* alpha-Ti in P63/mmc: DFT (LDA) volume 16 Å³/atom; vs experimental value: volume 17.66 Å³/atom (diffraction)
* rock-salt YS in Fm-3m: DFT-PBEsol volumetric mass density 4.939 g/cm3, average nearest-neighbor distance 2.729 Å, lattice parameter a 5.459 Å, average nearest-neighbor distance at the 6-coordinate Y site 2.729 Å; vs experimental value: density 4.92 g/cm³ (cubic), a = 5.493 Å (NaCl type, 298 K)